Calculations on CdSiF₆ [R3̄] (-2% biaxial strain in the (10-10) plane) with DFT-HSE06 yield a calculated smallest valence-to-conduction band gap at the same k-point of 7.698 eV, a strain energy E_s of 2.021 meV per atom and an average in-plane normal stress (+ tensile, − compressive) of -1.226 GPa.
With HSE06+D3(BJ), we obtain for GaAl₂Te₃ [C2/m] (remark: doubtful) an effective mass of electrons of 0.36 m_0.
With vdW-DF3-opt2, we obtain for palladium diantimonide (PdSb₂) [Pnnm] (+2.4% uniaxial strain along [010]) a mean atomic volume of 24 Å3/atom. In the lab, unstrained PdSb2 (Pa-3) shows a volume of 22.51 Å³/atom (diffraction).
Calculations on Cd₃Zn₂Se₂Te₃ [R3m] (+0.75% biaxial strain in the (0001) plane) with r2SCAN+D3(BJ) yield a mean atomic volume of 30 Å3/atom.